DFT results

crystal & symmetry & case & method & remark & result & experimental value \\
\hline
rhombohedral ZnCdBe$_{2}$Se$_{4}$ & #160 & - & DFT-r2SCAN & - & direction-averaged hole mass m$_{h}$ (harmonic mean) 0.485 mₑ & - \\
rhombohedral Zn$_{2}$Mg$_{3}$S$_{5}$ & #166 & - & MACE-MPA-0 (machine-learned potential) & - & E$_{form}$ -1.0 eV per atom & - \\
hexagonal Nb$_{4}$C$_{2}$SiSn & #187 & - & PET-OMAD-S (machine-learned potential) & - & bulk modulus K 175 GPa & - \\
tetragonal PbZnTi$_{2}$ & #123 & - & DFT (LDA) & - & lowest zone-center optical phonon frequency (negative if imaginary) 127.0 1/cm & - \\
Br$_{5}$IInLaNa$_{2}$ & P1, triclinic & - & DFT-PBEsol & doubtful & direction-averaged hole mass m$_{h}$ (harmonic mean) 1.876 mₑ & - \\
rhombohedral AlY$_{3}$As$_{4}$ & #160 & - & DFT-r2SCAN & - & effective mass of electrons 0.17 mₑ & - \\
rhombohedral Y$_{2}$SrP & #166 & on the lattice of CaY2P & N12 & - & DOS near E$_{F}$ (about ±0.2 eV) 1.004 states/eV per atom; mean Fermi velocity ⟨v$_{F}$⟩ 2.365 10⁵ m/s & - \\
orthorhombic iron diboride & #59 & on the lattice of RuB2 & DFT-r2SCAN & - & lowest zone-center optical phonon frequency (negative if imaginary) 170.8 1/cm & - \\
As1 O6 Ra2 Y1 & Fm-3m, #225 & - & DFT (LDA) & - & calculated bandgap energy 3.2 eV & - \\
tetragonal Sr$_{4}$SbBiO & #107 & - & DFT-HSE06 & - & E$_{form}$ -1.7 eV per atom & - \\
K2HgSiS4 & I-42m & - & PET-OMat-S (machine-learned potential) & - & V/N 29 Å³/atom & - \\
hexagonal AlTa$_{2}$ & #189 & - & DFT-HSE06 & - & calculated bandgap energy 0.0 eV & AlTa2 (P42/mnm): band gap = 0 eV (metallic, no gap) \\
orthorhombic AlK$_{3}$P$_{2}$ & #72 & +0.8% biaxial strain in the (001) plane & DFT-HSE06 & - & calculated bandgap energy 1.5 eV & - \\
VPd7 & I4/mmm & +2% uniaxial strain along [110] & MEAM (force field) & - & elastic strain energy 2.601 meV atom⁻¹; σ (uniaxial, tension positive) 2.691 GPa & - \\
tetragonal AlInP$_{2}$ & #115 & +3% biaxial strain in the (001) plane, other dimensions held & GW (G₀W₀@r²SCAN) & - & calculated bandgap energy 2.3 eV & In0.5Al0.5P (zincblende random alloy, F-43m): smallest direct gap = 2.6 eV (film, low-temperature optical absorption) \\
As2 Cs1 Mg4 P1 & P4/mmm, #123 & - & optPBE-vdW & - & Θ$_{D}$ (elastic) 279.0 K & - \\
rhombohedral HgCd$_{3}$Se$_{4}$ & #160 & - & DFT-r2SCAN & - & lowest zone-center optical phonon frequency (negative if imaginary) 20.64 1/cm; basal-plane (⊥ c) lattice thermal conductivity at T = 300 K 1.893 W/m-K & - \\
AlB2-type manganese diboride & #191 & +0.75% uniaxial strain along [1-100] & DFT-r2SCAN & - & total magnetic moment per atom 0.0 μ_B/atom & unstrained MnB2 (AlB2 type, P6/mmm): saturation moment per atom = 0.0833 μB (bulk magnetic measurements) \\
orthorhombic barium & #63 & - & DFT-PBEsol & - & lowest zone-center optical phonon frequency (negative if imaginary) 24.66 1/cm & - \\
tetragonal Al$_{4}$PAs$_{2}$Sb & #82 & - & GFN1-xTB (tight binding) & without LO-TO splitting & highest phonon wavenumber at q = 0 (without LO–TO splitting) 401 1/cm & - \\
TiRh2Zn & P4/mmm & - & DFT-r2SCAN & - & DOS near E$_{F}$ (about ±0.2 eV) 0.269 states/eV per atom; mean Fermi velocity ⟨v$_{F}$⟩ 2.793 10⁵ m/s; direction-averaged ω$_{p}$ 2.421 eV; ab-plane unscreened plasma frequency 2.845 eV; direction-averaged ρλ 36.04 10⁻¹⁶ Ω m²; ρλ perpendicular to the c-axis 27.08 10⁻¹⁶ Ω m² & - \\
orthorhombic NiTiB & #63 & - & PET-OMat-S (machine-learned potential) & - & bulk modulus K 195 GPa & - \\
hexagonal MoTi$_{5}$N$_{6}$ & #189 & - & DFT-r2SCAN & - & V/N 10 Å³/atom & - \\
tetradymite-type Bi$_{2}$Se$_{2}$Te & - & - & TASK & - & calculated bandgap energy 1.5 eV & Bi2Se2Te (alloy, R-3m): band gap = 0.25 eV (ARPES at 10-80 K) \\
ZrSi2O6 & P-31m & - & DFT-PBEsol & - & effective mass of electrons 0.99 mₑ & - \\
cubic indium antimonate & #216 & - & DFT-r2SCAN & - & calculated bandgap energy 2.5 eV & - \\
orthorhombic MoAg$_{2}$BaS$_{4}$ & #23 & - & DFT-r2SCAN & not the ground state & V/N 24 Å³/atom & - \\
rhombohedral Zn$_{5}$Cu & #155 & - & HISS & - & C$_{33}$ 177.4 GPa; C$_{44}$ 63.87 GPa; ν (Hill average) 0.264; polycrystalline longitudinal sound velocity 4.629 km/s; transverse sound velocity v$_{t}$ of the polycrystalline aggregate 2.620 km/s; Θ$_{D}$ (elastic) 361.2 K & - \\
tetragonal MgBaO$_{2}$ & #129 & at 12 GPa & MACE-MPA-0 (machine-learned potential) & - & V/N 14 Å³/atom & - \\
tetragonal Al$_{2}$Sc$_{2}$YN$_{5}$ & #139 & - & DFT-r2SCAN & - & direction-averaged hole mass m$_{h}$ (harmonic mean) 0.356 mₑ & - \\
tetragonal PbCo$_{2}$LaSi & #107 & - & PET-OMat-S (machine-learned potential) & - & lowest zone-center optical phonon frequency (negative if imaginary) 100.5 1/cm & - \\
orthorhombic Rb$_{2}$P$_{2}$SO$_{5}$ & #44 & on the lattice of Cs2P2SO5 & mTASK & - & calculated minimum direct energy gap 6.154 eV & - \\